Simulation summary

Compound & Symmetry & observed & Method & Result \\
\hline
NaCl-type ytterbium monosulfide & - & a = 5.695 Å (polycrystal, 300 K, X-ray diffraction) & vdW-DF-cx & a-axis length 5.488 angstrom \\
monoclinic europium(III) tungstate & C2/c & - & HSEsol & ion-clamped dielectric constant 3.81 \\